Task: estimate the r2SCAN+rVV10 result for SnMoS2Se2 in C2/m.
Answer: lattice parameter a 13.20 Å, lattice constant b 3.504 Å, length of lattice vector c 6.598 Å, ρ 5.320 g cm⁻³, average nearest-neighbor distance 2.506 Å and conventional-cell β 116.7 deg

In experiments on unstrained Na4UO5 (I4/m), a = 7.557, c = 4.641 Å.
Task: estimate the DFT-r2SCAN result for Na4UO5 in I4/m (+2.25% uniaxial strain along [001]).
Answer: lattice parameter a 7.432 Å, length of lattice vector c 4.737 Å, ρ 5.204 g cm⁻³, average nearest-neighbor distance 2.177 Å, shortest bond length from O to its first coordination sphere 2.017 Å and maximum first-shell O–neighbour separation r_max 2.368 Å

Task: estimate the DFT-r2SCAN result for Hf6RhPb2 in P-62m (ε_[0001] = +2%, uniaxial).
Answer: lattice parameter a 7.954 Å, length of lattice vector c 3.560 Å, ρ 13.52 g cm⁻³, average nearest-neighbor distance 2.859 Å, shortest bond length from Hf to its first coordination sphere 2.642 Å and maximum first-shell Hf–neighbour separation r_max 3.560 Å

When AgP2VS6 (P2/c) is measured, a = 6.755, b = 10.684, c = 5.921 Å (diffraction, on the paper's own axes).
Q: What does r2SCAN+D3(BJ) give for AgP2VS6 in P2/c?
A: The lattice parameter a is 6.685 Å, the lattice constant b is 10.67 Å, the length of lattice vector c is 5.847 Å, the ρ is 3.419 g cm⁻³, the average nearest-neighbor distance is 2.117 Å and the conventional-cell β is 105.7 deg.

Task: estimate the DFT-r2SCAN result for NaLaTi2O6 in P4/mmm (ε_[110] = -0.8%, uniaxial).
Answer: lattice parameter a 3.855 Å, length of lattice vector c 7.845 Å, ρ 5.038 g cm⁻³, average nearest-neighbor distance 2.081 Å, shortest bond length from La to its first coordination sphere 2.661 Å and maximum first-shell La–neighbour separation r_max 2.739 Å

Q: What does DFT-HSE06 give for NaCu2VSe4 in P-42m?
A: The lattice parameter a is 5.640 Å, the length of lattice vector c is 7.155 Å, the ρ is 3.771 g cm⁻³ and the average nearest-neighbor distance is 2.407 Å.

Q: What does DFT-HSE06 give for In2Ga3AlAs6 in C222 (-1.5% biaxial strain in the (001) plane)?
A: The lattice parameter a is 5.721 Å, the lattice constant b is 17.17 Å, the length of lattice vector c is 5.915 Å, the ρ is 5.233 g cm⁻³, the average nearest-neighbor distance is 2.480 Å and the shortest bond length from Al to its first coordination sphere is 2.455 Å.

Q: What does DFT-PBEsol give for Sc6Te2S in C2/m?
A: The lattice parameter a is 11.29 Å, the lattice constant b is 3.765 Å, the length of lattice vector c is 9.037 Å, the ρ is 4.819 g cm⁻³, the average nearest-neighbor distance is 2.688 Å and the conventional-cell β is 92.14 deg.

Task: estimate the DFT-r2SCAN result for NbW in Amm2 (ε_[001] = +0.8%, uniaxial).
Answer: lattice parameter a 3.211 Å, lattice constant b 4.546 Å, length of lattice vector c 13.85 Å, ρ 13.64 g cm⁻³, average nearest-neighbor distance 2.765 Å and shortest bond length from Nb to its first coordination sphere 2.771 Å

Q: What does DFT-HSE06 give for Ag2Al2S3Te in C2 (ε_[001] = +1.6%, uniaxial)?
A: The lattice parameter a is 12.02 Å, the lattice constant b is 5.797 Å, the length of lattice vector c is 6.124 Å, the ρ is 4.350 g cm⁻³, the average nearest-neighbor distance is 2.384 Å and the shortest bond length from Al to its first coordination sphere is 2.264 Å.

Task: estimate the DFT-r2SCAN result for Pt2AgAuGa4 in Pm.
Answer: lattice parameter a 5.859 Å, lattice constant b 3.515 Å, length of lattice vector c 6.502 Å, ρ 12.08 g cm⁻³, average nearest-neighbor distance 2.535 Å and conventional-cell β 90.15 deg

Task: estimate the DFT-r2SCAN result for Ni3Sb2 in Ibam (-1% biaxial strain in the (001) plane).
Answer: lattice parameter a 6.065 Å, lattice constant b 10.29 Å, length of lattice vector c 4.977 Å, ρ 8.968 g cm⁻³, average nearest-neighbor distance 2.496 Å and shortest bond length from Ni to its first coordination sphere 2.489 Å

Task: estimate the DFT-r2SCAN result for Nb8Mn in Fmmm (under 4 GPa).
Answer: lattice parameter a 4.572 Å, lattice constant b 9.717 Å, length of lattice vector c 13.62 Å, ρ 8.763 g cm⁻³, average nearest-neighbor distance 2.717 Å and mean Mn-site bond distance (CN = 8) 2.735 Å

Task: estimate the DFT-r2SCAN result for TiTa3B4 in Pmm2.
Answer: lattice parameter a 3.127 Å, lattice constant b 3.270 Å, length of lattice vector c 8.663 Å, ρ 11.88 g cm⁻³ and average nearest-neighbor distance 2.126 Å

Task: estimate the DFT-PBEsol result for CdGd3O in R-3m (ε_[0001] = -1%, uniaxial).
Answer: lattice parameter a 6.755 Å, length of lattice vector c 8.216 Å, ρ 9.209 g cm⁻³, average nearest-neighbor distance 2.579 Å, shortest bond length from Cd to its first coordination sphere 3.362 Å and maximum first-shell Cd–neighbour separation r_max 3.377 Å

Task: estimate the DFT-r2SCAN result for Zn3AsCl3 in Pm.
Answer: lattice parameter a 6.548 Å, lattice constant b 4.035 Å, length of lattice vector c 6.730 Å, ρ 3.528 g cm⁻³, average nearest-neighbor distance 2.352 Å and conventional-cell β 92.60 deg

When CuCNS (R3m) is measured, a = 3.857, c = 16.449 Å (3-layer polytype, powder X-ray diffraction). When CuCNS (phase not stated) is measured, the density is 2.85 g/cm³ (288 to 298 K).
Task: estimate the DFT-HSE06 result for beta-CuCNS in R3m.
Answer: lattice parameter a 3.904 Å, length of lattice vector c 16.43 Å, ρ 2.795 g cm⁻³ and average nearest-neighbor distance 1.477 Å

Q: What does DFT-r2SCAN give for In4AlN4As in R3m (-2.4% uniaxial strain along [0001])?
A: The lattice parameter a is 3.577 Å, the length of lattice vector c is 44.35 Å, the ρ is 6.255 g cm⁻³, the average nearest-neighbor distance is 2.120 Å, the shortest bond length from Al to its first coordination sphere is 1.850 Å and the maximum first-shell Al–neighbour separation r_max is 2.118 Å.

Q: What does r2SCAN+D3(BJ) give for InGaSTe in P3m1?
A: The lattice parameter a is 3.962 Å, the length of lattice vector c is 16.70 Å, the ρ is 5.034 g cm⁻³ and the average nearest-neighbor distance is 2.574 Å.

Q: What does r2SCAN+rVV10 give for BSe in R3m?
A: The lattice parameter a is 3.239 Å, the length of lattice vector c is 21.54 Å, the ρ is 4.571 g cm⁻³, the average nearest-neighbor distance is 1.901 Å and the shortest distance between boron and a neighbouring atom is 1.709 Å.

Task: estimate the DFT-HSE06 result for Cu4AlGa2BS8 in C2 (-1.5% (001) biaxial strain).
Answer: lattice parameter a 7.333 Å, lattice constant b 9.978 Å, length of lattice vector c 7.563 Å, ρ 4.129 g cm⁻³, average nearest-neighbor distance 2.158 Å and shortest bond length from B to its first coordination sphere 1.949 Å

Q: What does DFT-r2SCAN give for ZnSnBi2 in Pmmn (ε_[001] = +2%, uniaxial)?
A: The lattice parameter a is 3.366 Å, the lattice constant b is 6.072 Å, the length of lattice vector c is 10.80 Å, the ρ is 9.054 g cm⁻³, the average nearest-neighbor distance is 3.021 Å and the shortest bond length from Zn to its first coordination sphere is 2.995 Å.

Measurements on C6H12N2O4 (P-1) find a = 5.068, b = 5.592, c = 7.247 Å (single crystal, 120 K, single-crystal X-ray diffraction, on the paper's own axes).
Q: What does HSE06+D3 give for C6H12N2O4 in P-1?
A: The lattice parameter a is 4.999 Å, the lattice constant b is 5.597 Å, the length of lattice vector c is 7.255 Å, the ρ is 1.510 g cm⁻³ and the average nearest-neighbor distance is 1.115 Å.

Q: What does DFT-r2SCAN give for Pb4Sn3Te7 in R3m (-1.2% (0001) biaxial strain)?
A: The lattice parameter a is 4.511 Å, the length of lattice vector c is 79.49 Å, the ρ is 7.390 g cm⁻³, the average nearest-neighbor distance is 3.207 Å, the shortest bond length from Pb to its first coordination sphere is 3.239 Å and the maximum first-shell Pb–neighbour separation r_max is 3.259 Å.

Task: estimate the DFT-r2SCAN result for YAlCO in R-3m.
Answer: lattice parameter a 3.457 Å, length of lattice vector c 30.95 Å, ρ 4.474 g cm⁻³, average nearest-neighbor distance 2.037 Å, shortest bond length from O to its first coordination sphere 1.815 Å and maximum first-shell O–neighbour separation r_max 1.815 Å

Q: What does HSE06+D3 give for C3H3BrN2O3 in P2_1/m (+0.5% (001) biaxial strain)?
A: The lattice parameter a is 6.865 Å, the lattice constant b is 6.423 Å, the length of lattice vector c is 7.032 Å, the ρ is 2.182 g cm⁻³, the average nearest-neighbor distance is 1.270 Å and the shortest bond length from N to its first coordination sphere is 1.221 Å.

Q: What does DFT-PBEsol give for Ir6CoNi in C2/m (FM configuration)?
A: The lattice parameter a is 8.416 Å, the lattice constant b is 3.745 Å, the length of lattice vector c is 7.498 Å, the ρ is 19.95 g cm⁻³ and the average nearest-neighbor distance is 2.642 Å.

In the lab, CBr4 (C2/c) shows a density of 3.42 g/cm³.
Q: What does HSE06+D3 give for CBr4 in I-42m?
A: The lattice parameter a is 6.003 Å, the length of lattice vector c is 9.298 Å, the ρ is 3.287 g cm⁻³, the average nearest-neighbor distance is 1.931 Å, the shortest bond length from Br to its first coordination sphere is 1.931 Å and the maximum first-shell Br–neighbour separation r_max is 1.931 Å.

Q: What does DFT-r2SCAN give for TiCoPtCu in Pmmm (under 6 GPa)?
A: The lattice parameter a is 3.488 Å, the lattice constant b is 3.707 Å, the length of lattice vector c is 3.885 Å, the ρ is 12.08 g cm⁻³, the average nearest-neighbor distance is 2.545 Å and the mean Co-site bond distance (CN = 12) is 2.613 Å.

Task: estimate the DFT-r2SCAN result for TaV2Rh3Ni6 in C2/m (+3% (100) biaxial strain).
Answer: lattice parameter a 8.848 Å, lattice constant b 5.267 Å, length of lattice vector c 6.510 Å, ρ 10.33 g cm⁻³, average nearest-neighbor distance 2.560 Å and shortest bond length from Ta to its first coordination sphere 2.574 Å

Task: estimate the DFT-r2SCAN result for La2CoAg in P2_1/m (ε_[010] = +0.75%, uniaxial).
Answer: lattice parameter a 5.843 Å, lattice constant b 4.580 Å, length of lattice vector c 8.092 Å, ρ 7.271 g cm⁻³, average nearest-neighbor distance 2.728 Å and shortest bond length from La to its first coordination sphere 2.576 Å

When S (epsilon rhombohedral (S6 rings), R-3) at ambient pressure is measured, the density is 2.14 g/cm³. When S (rhombohedral, S6 rings, R-3) at ambient pressure is measured, a = 10.818, c = 4.28 Å (298 K, X-ray diffraction).
Task: estimate the HSE06+D3 result for rhombohedral S in R-3 (under 2 GPa).
Answer: lattice parameter a 10.50 Å, length of lattice vector c 4.087 Å, ρ 2.456 g cm⁻³, average nearest-neighbor distance 2.040 Å, shortest bond length from S to its first coordination sphere 2.040 Å and maximum first-shell S–neighbour separation r_max 2.040 Å